compound, space group, system, theory, remark, result, experiment
orthorhombic RuGd3O7, Cmc21, -, r2SCAN, -, atomic volume 13 Å³ per atom, RuGd3O7 (Cmcm): volume = 13.11 Å³/atom (diffraction)
monoclinic IrYO5 (001) surface, C2/c, terminated by O over O and Ir, r2SCAN, -, vacuum work function 6.7 eV, -
monoclinic RhNb (10-1) surface, P2/m, terminated by a half layer of Rh over Nb, r2SCAN, -, surface energy γ̄ (mean of top and bottom surfaces) 2.49 J/m²; mean tensile surface stress averaged over in-plane directions 1.9 N/m, -
hexagonal Ti3Mg2O8, P63mc, "neutral Mg vacancy, 2b site (1/3, 2/3, 0), Mg-rich conditions", r2SCAN, -, E_f 9.6 eV, -
orthorhombic SnCdAsP, I212121, C on the As site, DD-RSH-CAM, -, (0/-) defect level above the top of the valence band 0.03 eV; (0/-) defect level below the bottom of the conduction band 0.75 eV, -
tetragonal Ag2YSi2 (001) surface, I4/mmm, terminated by a half layer of Ag over Si, r2SCAN, -, vacuum work function 3.6 eV, -
MgTa2Ir3Sb3, Cc, "N on Sb's site, site 4a at 0.27 0.42 0.75", HSE06, -, (2-/3-) defect level above the top of the valence band 0.74 eV; (2-/3-) defect level below the bottom of the conduction band 0.79 eV; (3-/4-) defect level above the top of the valence band 1.04 eV; (3-/4-) defect level below the bottom of the conduction band 0.49 eV, -
Rb4ThMo4O16, C2/c, "interstitial O, in the growth that favours it most", r2SCAN with HSE06 band edges, further charges may be stable, E_form (EF at midgap) 2.03 eV, -
hexagonal Ni2La2SbAs (0001) surface, P-6m2, terminated by a half layer of La over NiAs, r2SCAN, -, vacuum work function 2.0 eV, -
orthorhombic Ba2YC2O6F3, Pbcn, Ba-on-Y antisite, HSE06, further charges may be stable, (0/-) defect level above the top of the valence band 0.69 eV; (0/-) defect level below the bottom of the conduction band 6.67 eV, -
monoclinic Ag3P11 (20-1) surface, Cm, terminated by 2 P over Ag, r2SCAN, -, vacuum work function 5.0 eV, -
sapphire (Al2O3), -, pair made of La on the Al site and Ge on the Al site, HSE06, some electrons of Ge_Al–La_Al(-3) may be the host's own; some electrons of Ge_Al(-3) may be the host's own, association energy (energy released on pairing) for Ge_{Al}^{3-} + La_{Al}^{0} → (Ge_{Al}–La_{Al})^{3-} 0.94 eV, -